First-principles data

SnSiGeC₃ (Cm, no. 8) by PBEsol => bulk modulus 175 GPa
YLuCl6 (C2), sheet, 3 layers by PET-MAD-S 1.6+D3(BJ) (machine-learned potential) => cleavage energy 0.17 J m-2
Mg₃PAs (Pmm2, no. 25), neutral Vac_Mg center (site 1 of 3), 30-atom supercell by PBEsol (remark: doubtful) => total spin moment m_s of the cell 0.409 μ_B, largest atomic spin magnetic moment 0.043 μ_B
NbVC(112̄0) surface (P3m1, no. 156), film 6.0 angstroms in thickness by r2SCAN => work function 3.33 eV
K₃P(0001) surface (P6₃/mmc, no. 194), film 10.1 angstroms in thickness by HSE06 => ionization potential (IP) 2.38 eV
Cu₂Al₃(101̄0) surface (P3̄m1, no. 164), film 14.4 angstroms in thickness by PET-MAD-S 1.6 (machine-learned potential) => specific surface energy 1.66 J m-2
trigonal Te (P3₁21, no. 152), P_Te center, 1 in every 27 substituted by PBE+D3(BJ) => cell parameter a 4.325 Å, unit cell dimension c 5.824 Å, doped-site bond distance d_avg, averaged over the 2 nearest neighbours 2.586 Å, relative variation of the volume per atom -1.975 %
AlVO₄(100) surface (I4̄m2, no. 119), film 7.4 angstroms in thickness by r2SCAN => ionization potential (IP) 8.39 eV
HfN(101̄0) surface (P6₃/mmc, no. 194), film 13.6 angstroms in thickness by PBEsol (remark: doubtful: it includes the strain energy of another functional's geometry) => specific surface energy 2.45 J m-2
rock-salt CsI(001) surface, film 3.8 angstroms in thickness by r2SCAN => ionization potential (IP) 5.57 eV; vs experiment: CsI (Pm-3m): ionisation energy = 6.45 eV (photoelectric threshold)
HfCoSi (F-43m) by PBEsol => mean atomic volume 15.6 Å³/atom
NaCl-type YS(001) surface, film 16.6 angstroms in thickness by PBE+SOC => mean density of states in a window of roughly ±0.2 eV centred on E_F 0.410 states/eV per atom
SnSi₂N₄(010) surface (P2₁/m, no. 11), film 7.6 angstroms in thickness by PBEsol+D3(BJ) (remark: doubtful: it includes the strain energy of another functional's geometry) => specific surface energy 2.40 J m-2
ordered Cs₀.₅Rb₀.₅O(100) surface (Imm2, no. 44), film 8.4 angstroms in thickness by r2SCAN => CBM depth below vacuum 0.55 eV
MgPbHfTiO₆ (R3m, no. 160) by MACE-MPA-0 (machine-learned potential) => highest Γ-point phonon frequency of the simulation cell 806.0 cm⁻¹
K₃NbO₈ (I4̄2m, no. 121), neutral Vac_O center (3-fold site), 24-site supercell, all Δμ = 0 relative to the elemental phases by r2SCAN => formation enthalpy -0.12 eV
vacancy-ordered double perovskite Cs₂SnBr₆(111) surface, film 18.7 angstroms in thickness by PBEsol => theoretical bandgap 1.43 eV
TiCo₂Mn(110) surface (Fm3̄m, no. 225), film 8.0 angstroms in thickness by LDA => magnetic moment per atom 1.00 Bohr magnetons per atom
AuCu (P6̄m2, no. 187) by MACE-MPA-0 (machine-learned potential) => formation enthalpy 0.04 eV per atom; vs experiment: AuCu (P4/mmm): formation enthalpy = -17.99 kJ/mol (320 K, liquid tin solution calorimetry)
ZrN (P6₃/mmc, no. 194), neutral Vac_Zr center, 36-site supercell, μ_Zr at the Zr-rich limit by LDA (remark: doubtful: it includes the strain energy of another functional's geometry) => formation enthalpy 5.20 eV
ordered WS₁.₅Se₀.₅ (Pmn2₁, no. 31), two-dimensional (2D) nanosheet, 2-layer slab by PBE+D3(BJ) (remark: doubtful) => electron effective mass m* 0.51 m_0
LaCu₂Ge₂ (I4/mmm, no. 139), neutral Vac_Ge center, 25-site supercell, all Δμ = 0 relative to the elemental phases by r2SCAN (remark: doubtful: it includes the strain energy of another functional's geometry) => formation enthalpy 2.15 eV
WP (P-6m2), (11-20) surface, 9.6 Å film by PBEsol => specific surface energy 2.67 J m-2
Cs₂TiCl₆ (Fm3̄m, no. 225), Br_Cl center, 1 in every 24 substituted by LDA => substitution energy 0.37 eV
GeSb₂Se₂Te₂(101̄1) surface (R3̄m, no. 166), film 10.6 angstroms in thickness by PBEsol => CBM depth below vacuum 4.47 eV
HfSn₂S₅Se (Cm, no. 8), two-dimensional (2D) nanosheet, 1 ML by PBE+D3(BJ) => formation enthalpy -0.75 eV per atom
SrCaTiSnO₆ (Pmmm, no. 47) by r2SCAN (remark: doubtful: the cell and its end members may not have kept one structure) => alloy formation enthalpy from the P4/mmm parent compounds Sr₂TiSnO₆ and Ca₂TiSnO₆ 1.165 meV per atom
ordered Mg₀.₅Zn₀.₅O(101̄0) surface (R3̄m, no. 166), film 3.5 angstroms in thickness by HSE06+D3(BJ) => ionization potential (IP) 6.39 eV
Ta3CN2 (P-6m2) by vdW-DF-C09 => mean density of states in a window of roughly ±0.4 eV centred on E_F 0.397 states/eV per atom
ordered Sc₀.₅Al₀.₅N(110) surface (P4/mmm, no. 123), film 12.9 angstroms in thickness by PBEsol => theoretical bandgap 1.16 eV
LaSe, (001) film, about 9 Å thick by WC => theoretical bandgap 0.00 eV
ordered IrGe₀.₅Si₀.₅ (P2₁, no. 4) by SevenNet-l3i5 (machine-learned potential) => formation enthalpy -0.43 eV per atom